Calculated properties

SevenNet-0 (machine-learned potential) run on orthorhombic K3F2Br in No. 71, uniaxial strain ∥ [100]: +1.5% finished: cell volume per atom = 26.8 Å^3/atom
GGA-PBEsol run on Pb6SSe5 in C2/m finished: cell volume per atom = 28.0 Å^3/atom
WC run on rhombohedral SrMgCuZn in No. 160 finished: cell volume per atom = 23.4 Å^3/atom
GGA-PBEsol run on α-quartz silica finished: cell volume per atom = 12.8 Å^3/atom [experiment: volume 13.03 Å³/atom (diffraction)]
PET-MAD-S 1.6 (machine-learned potential) run on HfGeP in P4/nmm finished: cell volume per atom = 17.6 Å^3/atom
HSE run on tetragonal ZrIn2Ga in No. 139, pressure: 0.5 GPa finished: cell volume per atom = 20.5 Å^3/atom
r²SCAN run on tetragonal SrLa2Hg3 in No. 123 finished: cell volume per atom = 30.3 Å^3/atom
DFT-LDA run on hexagonal SnO (tin monoxide) in No. 186 finished: cell volume per atom = 17.7 Å^3/atom [experiment: SnO (P4/nmm): volume 17.48 Å³/atom (diffraction)]
HSE12s run on tetragonal NiPdZn2As2 in No. 115, uniaxial strain ∥ [100]: +1.5% finished: cell volume per atom = 16.1 Å^3/atom
HSE run on tetragonal BeHgGe2P4 in No. 82 finished: cell volume per atom = 19.8 Å^3/atom
r²SCAN run on rhombohedral RhAl3S6 in No. 148 finished: cell volume per atom = 17.5 Å^3/atom
r²SCAN+D3(BJ) run on trigonal Sn4TiS4Se6 in No. 156 finished: cell volume per atom = 24.2 Å^3/atom